Computed values

A sheet of SrHfSe6 was studied in PET-MAD-S 1.6 (machine-learned potential) (remark: without LO-TO splitting), where its maximum zone-center phonon frequency (no LO-TO splitting) equals 198 cm-1.

Within PBE+D3(BJ), InBAsSb in R3m (remark: without LO-TO splitting) is found to have a maximum zone-center phonon frequency (no LO-TO splitting) of 599 cm-1.

hafnium manganese oxide (HfMn₅O₆) in No. 174 was studied in PET-OMat-S (machine-learned potential) (remark: not the ground state; without LO-TO splitting), where its maximum zone-center phonon frequency (no LO-TO splitting) equals 550 cm-1.

Within PET-MAD-S 1.6 (machine-learned potential), a sheet of WMoTe4 (+1.6% biaxial strain in its plane) (remark: without LO-TO splitting) is found to have a maximum zone-center phonon frequency (no LO-TO splitting) of 273 cm-1.

When unstrained Sb (R-3m) is measured, the highest zone-centre phonon is 155.8 cm⁻¹ (single crystal, 7 K, femtosecond pump-probe reflectivity). Within DFT-PBEsol, gray antimony (Sb) ([0001]–[11̄00] shear strain: +2.25%) (remark: without LO-TO splitting) is found to have a maximum zone-center phonon frequency (no LO-TO splitting) of 137 cm-1.

sodium lutetium sulfide (NaLuS₂) in No. 166 (uniaxial [11̄00] strain of +4.5%, laterally clamped) was studied in DFT-PBEsol (remark: without LO-TO splitting), where its maximum zone-center phonon frequency (no LO-TO splitting) equals 271 cm-1.

Within MACE-MPA-0 (machine-learned potential), Mn2Si5 in P4/mmm (remark: without LO-TO splitting) is found to have a maximum zone-center phonon frequency (no LO-TO splitting) of 427 cm-1.

Sn₅GeSi₁₀ in No. 3 was studied in GFN1-xTB (tight binding) (remark: without LO-TO splitting), where its maximum zone-center phonon frequency (no LO-TO splitting) equals 472 cm-1.